First-principles data

Calculations on Hf3Fe2Ru (P4/mmm) with r2SCAN yield a volume per atom of 15.9 A^3/atom. With r2SCAN, we obtain for Ba3Ag2Al7 (R-3m) a volume per atom of 23.7 A^3/atom. Calculations on BaGe2F6 (C2/c) with r2SCAN yield a volume per atom of 17.8 A^3/atom. In the lab, Bi5Al3Cl12 (R-3c) shows a volume of 30.56 Å³/atom (diffraction). Calculations on Bi5Al3Cl12 (R-3c) with r²SCAN+rVV10 yield a volume per atom of 29.7 A^3/atom. With r2SCAN, we obtain for AcHg2Al2 (P4/nmm) a volume per atom of 23.7 A^3/atom. With r2SCAN, we obtain for Pb2NbO2(SeO3)2Br (P21) a volume per atom of 17.0 A^3/atom. Calculations on LiCaCrF6 (P312) with r²SCAN+U yield a volume per atom of 12.2 A^3/atom. Experiment gives K2Ti6O13 (C2/m) a volume of 12.73 Å³/atom (diffraction). Calculations on jeppeite (potassium hexatitanate) (C2/m) with r2SCAN yield a volume per atom of 12.7 A^3/atom.